Q: What does PBE+D3(BJ) give for an atomically thin sheet of Se4 Sn1 V1 (#12) (layer count 2)?
A: The net magnetic moment μ is 0.13 μB per atom.

Experimentally, CdS (P63mc) has a = 5.83 Å.
Task: estimate the GGA-PBEsol result for wurtzite CdS (P63mc).
Answer: a 4.124 Å and unit-cell edge length c 6.709 Å

Q: What does HSE06@PBE give for the (110) surface of In2PAs (I-42d) (8.4 Å film)?
A: The calculated E_g is 1.65 eV.

Task: estimate the DFT-LDA result for carborundum (SiC) (#139) (at a (001) biaxial strain of +2%) (remark: doubtful).
Answer: N(E) within ~0.4 eV of E_F 0.131 states/eV per atom

Task: estimate the PET-OMat-S (machine-learned potential) result for the (110) surface plane of L10 iron platinum (#123) (5.7 Å thin film).
Answer: surface energy 2.21 J/m2

Task: estimate the GGA-PBE result for the (110) surface plane of L10 AuCu (8.2 Å thin film).
Answer: E_vac − E_F 4.89 eV

Task: estimate the GGA-PBE result for Al2 In1 N4 Sc1 (#166).
Answer: elastic stiffness c13 82.73 GPa, elastic stiffness c33 468.7 GPa, elastic stiffness c44 122.0 GPa, VRH Poisson's ratio 0.234, aggregate compressional wave velocity V_P 8.483 km s⁻¹ and transverse acoustic velocity v_T in polycrystalline form 5.001 km s⁻¹

Measurements on CdO (Fm-3m) find a mean surface energy of 0.5 J/m² (rough surface enthalpy from heat of dissolution of powder, heat of solution calorimetry).
Task: estimate the PBE+D3(BJ) result for the (110) surface of CdO (F-43m) (3.6 Å film) (remark: doubtful: it includes the strain energy of another functional's geometry).
Answer: surface energy 0.82 J/m2

Q: What does GGA-PBEsol give for a Sn atom occupying a Ta lattice site in Ag1 Cu2 Se4 Ta1 (#111) (1-in-4 replacement)?
A: The calculated largest gap near E_F is 1.189 eV and the calculated highest occupied to lowest unoccupied eigenvalue gap is 0.000 eV.

Task: estimate the BLYP result for Pt1 Ru2 (#71).
Answer: calculated E_g 0.00 eV

When BP (F-43m) is measured, the smallest direct gap is 4.25 eV (film, photo- and electroreflectance).
Task: estimate the HSE result for the (110) surface of zinc-blende BP (F-43m) (11.2 Å film).
Answer: calculated smallest valence-to-conduction band gap at the same k-point 1.962 eV

Q: What does r²SCAN give for an As atom occupying a S lattice site in Pt1 S1 Se5 Sn2 (#156) (1-in-4 replacement) (remark: doubtful: it includes the strain energy of another functional's geometry)?
A: The substitutional energy is 0.56 eV.

Q: What does r²SCAN give for AgBiCr2O8 (I-4)?
A: The calculated E_g is 1.49 eV.

As measured, CoSbS (Pbca) has a band gap of 0.62 eV (single crystal, 10 K, absorption edge in optical conductivity).
Q: What does r²SCAN give for CoSbS (P213)?
A: The calculated E_g is 0.71 eV.

Task: estimate the SevenNet-0 (machine-learned potential) result for a Zn atom occupying a Pt lattice site in orthorhombic platinum monosilicide (#62) (1-in-16 replacement).
Answer: substitutional energy 1.48 eV

Q: What does GGA-PBEsol give for the (001) surface plane of manganese disulphide (MnS2) (#227) (7.0 Å thin film)?
A: The net magnetic moment μ is 0.88 μB per atom.